- AuCu3Li4 [P4/mmm]: DFT (PBEsol) (remark: without LO-TO splitting) highest-frequency Γ mode without LO–TO splitting 469 cm⁻¹
- monoclinic NaICl2 [C2/c, #15], (001)-plane biaxial strain: -1%: MACE-MPA-0 (machine-learned potential) (remark: without LO-TO splitting) highest-frequency Γ mode without LO–TO splitting 274 cm⁻¹
- monoclinic ScInW2N6 [Pm, #6], (100)-plane biaxial strain: -3%: DFT (PBEsol) (remark: without LO-TO splitting) highest-frequency Γ mode without LO–TO splitting 974 cm⁻¹
- trigonal Zr2S2SeTe [P3m1, #156], +1.5% (0001) biaxial strain, out-of-plane dimension fixed: r²SCAN+D3(BJ) (remark: without LO-TO splitting) highest-frequency Γ mode without LO–TO splitting 309 cm⁻¹
- chalcopyrite-type zinc germanium diphosphide, (001)-plane biaxial strain: -1.5%: DFT (PBEsol) (remark: without LO-TO splitting) highest-frequency Γ mode without LO–TO splitting 394 cm⁻¹; vs measured: unstrained ZnGeP2 (I-42d): highest zone-centre phonon 399 cm⁻¹ (optical phonon spectroscopy)
- tetragonal In2CdF4 [I4/mmm, #139], +3.6% (001) biaxial strain, out-of-plane dimension fixed: r²SCAN+rVV10 (remark: without LO-TO splitting) highest-frequency Γ mode without LO–TO splitting 357 cm⁻¹
- stannite-type Cu2CdSiTe4, (110)-plane biaxial strain: +3%: DFT-LDA (remark: without LO-TO splitting) highest-frequency Γ mode without LO–TO splitting 335 cm⁻¹
- orthorhombic ZrIrCu [Cmcm, #63]: r2SCAN meta-GGA (remark: without LO-TO splitting) highest-frequency Γ mode without LO–TO splitting 228 cm⁻¹